Calculated properties

When Mg$_{2}$Y$_{2}$ZnAu$_{3}$ in #107 is calculated with HSE12s, the computed VBM–CBM gap is 0.00 eV.
When CuBiW$_{2}$O$_{8}$ in #1 is calculated with DD-r2SCANH, the computed VBM–CBM gap is 2.47 eV. Measurements on CuBiW2O8 (P1) find a band gap of 1.97 eV (powder, band-edge photoluminescence).
We ran WC on ZrTiTa$_{2}$Mo$_{6}$ in #38 (under biaxial strain of -1.5% in the (001) plane) and found that its computed VBM–CBM gap is 0.00 eV.
We ran LDA on WZ InP and found that its computed VBM–CBM gap is 0.42 eV. In experiments on InP (P63mc), the band gap is 1.42 eV (nanostructure, 300 K, photoluminescence).
We ran SCAN on Ag3VSe4 in P-43m and found that its computed VBM–CBM gap is 0.73 eV.
When BaCaMgTe3 in Cmcm (+3% biaxial strain in the (100) plane, other dimensions held) is calculated with HSEsol, the computed VBM–CBM gap is 2.32 eV.
We ran HSE06 on GeBi$_{2}$SeTe$_{3}$ in #160 ((11-20) biaxial strain, ε$_{∥}$ = +3.6%, ε$_{⊥}$ = 0) and found that its computed VBM–CBM gap is 0.21 eV.
When LiBaP in #187 is calculated with rev-vdW-DF2, the computed VBM–CBM gap is 0.62 eV.